Computed values

Within HSE06, monoclinic Li₂CO₃ is found to have a lattice constant a of 8.289 Å, a lattice constant b of 4.961 Å, a lattice constant c of 6.256 Å and a cell angle β of 114.14 degrees. When Li2CO3 (C2/c) is measured, a = 8.361, b = 4.977, c = 6.196 Å (298 K, neutron powder diffraction, on the paper's own axes).

WTe2 (Pmn21) was studied in PBE (remark: the same as without the splitting, since it is a metal in PBE), where its highest phonon at Γ with LO-TO splitting equals 234 cm⁻¹.

Within revPBE+D3, CeB₆ (Pm3̄m) is found to have an isotropic shear modulus of 124 GPa, an isotropic Young's modulus of 301 GPa, an isotropic Poisson's ratio of 0.213, an elastic constant C11 of 504 GPa, an elastic constant C12 of 10.4 GPa and an elastic constant C13 of 10.4 GPa. In the lab, it shows a C11 of 473 GPa (experiment of Lüthi et al. 1984) and a C12 of 16 GPa (CsCl-type).

Cr₅Ge₃ (I4/mcm) was studied in optB86b-vdW, where its lattice constant a equals 9.276 Å and its lattice constant c equals 4.684 Å. Measurements on Cr5Ge3 (I4/mcm) find a = 9.413, c = 4.78 Å (Cr5Si3 type).

B2 CsAu (on the r2SCAN structure) was studied in DD-r2SCANH with spin-orbit coupling, where its computed band gap equals 1.84 eV. In the lab, it shows an optical gap of 2.6 eV (optical absorption).

Within r2SCAN-L, monoclinic CuF₂ is found to have a computed least direct gap of 1.11 eV.

monoclinic Cu₂SnS₃ was studied in r2SCAN+D4 (remark: without LO-TO splitting), where its highest zone-center phonon frequency equals 360 cm-1.

calcite-type FeBO₃ (R3̄c) (on the r2SCAN+U structure) was studied in G0W0 from HSE06, where its computed band gap equals 4.87 eV.

Within AM05, Ba (Im-3m) is found to have an elastic constant C33 of 11.7 GPa, an elastic constant C44 of 10.8 GPa and an elastic constant C66 of 10.8 GPa. As measured, it has a C44 of 9.5 GPa (300 K, inelastic neutron scattering).

Within vdW-DF-cx, barringerite (Fe₂P) (remark: in its own antiferromagnetic order) is found to have a net magnetic moment of 0.00 μB/atom. As measured, Fe2P (P-62m) has a saturation moment per atom of 0.98 μB (single crystal, 4.2 K, magnetization along the principal axes).

Within rVV10, spinel HgCr₂S₄ is found to have a volume of 20.0 Å³/atom.

Within PBEsol, cubic BaSnO₃ (Pm3̄m) is found to have a computed least direct gap of 1.33 eV. Experimentally, BaSnO3 (Pm-3m) has a smallest direct gap of 3.1 eV (cubic perovskite, single crystal, optical transmission).

Within HSE06+D3, Tl₄Nb₂S₁₁ (P1̄) is found to have a computed band gap of 1.78 eV.

TlTaS3 (Pnma) (on the r2SCAN structure) was studied in PBE0, where its computed least direct gap equals 1.77 eV. In the lab, it shows an optical gap of 0.78 eV (at an unstated temperature).

orthorhombic perovskite CaZrO₃ was studied in r2SCAN, where its lattice constant a equals 5.769 Å, its lattice constant b equals 8.011 Å and its lattice constant c equals 5.577 Å. When it is measured, a = 4.02 Å (perovskite, pseudocubic cell, on the paper's own axes).

NiAs-type NiS was studied in vdW-DF2, where its volume equals 15.4 Å³/atom. Measurements on NiS (P63/mmc) find a volume of 13.71 Å³/atom (300 K, diffraction).